tetragonal YB2C2 in P4/mbm, No. 127 by GGA-PBEsol -> volume 10.0 Å³/atom
tetragonal Rb2HfI5Cl in I4mm, No. 107 by GGA-PBE -> volume 44.2 Å³/atom
monoclinic ordered In0.8Ga0.2Sb0.6As0.4 in Cm, No. 8 by GGA-PBEsol -> volume 30.7 Å³/atom
tetragonal ordered InSb0.5P0.5 in P-4m2, No. 115 by GGA-PBEsol -> volume 29.6 Å³/atom
cubic SrSnO3 by PBE+D3(BJ) -> volume 13.9 Å³/atom [experiment: SrSnO3 (Pnma): volume = 13.13 Å³/atom (diffraction)]
triclinic ordered Al0.375In0.375Ga0.25P0.75As0.25 in P1, No. 1 by GGA-PBEsol -> volume 22.7 Å³/atom
wurtzite MgO in P63mc by r²SCAN -> volume 11.8 Å³/atom [experiment: MgO (Fm-3m): volume = 9.35 Å³/atom (300 K, diffraction)]
cubic TaTi in Pm-3m, No. 221 by optB88-vdW -> volume 17.4 Å³/atom
In2BrI in C2/m by PET-OMat-S (machine-learned potential) -> volume 36.9 Å³/atom
tetragonal RuCoSi2 in P4/mmm, No. 123 by PET-OMat-S (machine-learned potential) -> volume 11.8 Å³/atom
monoclinic Ba2SnPbS4 in P21, No. 4 by GGA-PBE -> volume 31.2 Å³/atom
alpha-As2Te3 in C2/m by r²SCAN+D3(BJ) -> volume 29.0 Å³/atom [experiment: volume = 28.35 Å³/atom (300 K, diffraction)]
lonsdaleite (C) by r²SCAN -> volume 5.7 Å³/atom [experiment: volume = 5.56 Å³/atom (diffraction)]
Cd2AsBr in P3m1 by GGA-PBEsol -> volume 30.3 Å³/atom
Pt3S2Se4 in Cm by DFT-LDA -> volume 18.3 Å³/atom
Pd2TeSeS2 in P21 by GGA-PBEsol -> volume 20.6 Å³/atom